DFT results

| Crystal | Symmetry | Case | Theory | Remark | Result | measured |
|---|---|---|---|---|---|---|
| ScInGaN3 | P3m1 | -1.6% biaxial strain in the (10-10) plane | PBEsol | - | c-axis lattice parameter 7.514 Å; mass per unit volume 6.931 g/cc; mean nearest-neighbour (NN) spacing 2.171 Å; shortest In–X distance (X in the first shell) 2.262 Å; longest In–X distance (X = first-shell neighbor) 2.301 Å; out-of-plane strain normal to (10-10) 1.278 % | - |
| Cs2LiInI6 | P4/mmm | - | PBE | - | mass per unit volume 4.265 g/cc; mean nearest-neighbour (NN) spacing 3.164 Å; a-axis lattice constant 6.031 Å; c-axis lattice parameter 12.30 Å; ⟨d⟩ from the In site to its 6 NNs 2.959 Å | - |
| LuCo4P2 | P42/mnm | - | SevenNet-l3i5 (machine-learned potential) | - | incompressibility 193 GPa | - |
| MgSnO2 | P4mm | - | LDA | - | theoretical minimum direct band gap 1.936 eV | - |
| Cu2CdSnO4 | P-3m1 | -3% uniaxial strain along [1-100] | SevenNet-l3i5 (machine-learned potential) | - | E_strained − E_unstrained 3.380 meV/atom; uniaxial stress (tension positive) -2.321 GPa | - |
| ordered Sn0.5Si0.125Ge0.375 | P3m1 | - | LDA | - | volume per atom 26.9 Å³/atom | - |
| Ta (tantalum metal) | Im-3m | at 12 GPa | PBE | - | theoretical electronic band gap 0.00 eV | Ta (Im-3m) at ambient pressure: band gap = 0 eV (a metal, no gap) |
| BaAl2ZrO6 | R32 | - | HSE06@PBE | - | theoretical minimum direct band gap 5.005 eV | - |
| CdCuSSe | Pmm2 | - | PBEsol | - | volume per atom 22.0 Å³/atom | - |
| HfNb2Mo3N6 | P3m1 | +3% uniaxial strain along [1-100], other dimensions held | r²SCAN | - | N(E) within ~0.4 eV of E_F 0.406 states/eV per atom; E_strained − E_unstrained 13.84 meV/atom; uniaxial stress (tension positive) 13.89 GPa | - |
| SbVSe4 | - | sheet, -1.6% uniaxial strain in its plane, at right angles to a shortest lattice vector | PBEsol | - | transverse in-plane strain ε_trans 1.288 % | - |
| Ga2AsBi | P-4m2 | - | MACE-MPA-0 (machine-learned potential) | - | volume per atom 28.2 Å³/atom | - |
| InBAsSb | R3m | - | PET-MAD-S 1.6 (machine-learned potential) | without LO-TO splitting | maximum zone-center phonon frequency (no LO-TO splitting) 613 cm⁻¹ | - |
| Al6As5Sb | P3m1 | - | PBE | doubtful | CBM effective mass 0.10 m_0 | - |
| AgLi2Sb | Fm-3m | - | PBE+D4 | without LO-TO splitting | maximum zone-center phonon frequency (no LO-TO splitting) 324 cm⁻¹ | - |
| Au3Cu | Pm-3m | +1.5% biaxial strain in the (001) plane | EAM (force field) | - | minimum optical phonon frequency ω_min at the Γ point (imaginary modes negative) 77.54 cm⁻¹ | - |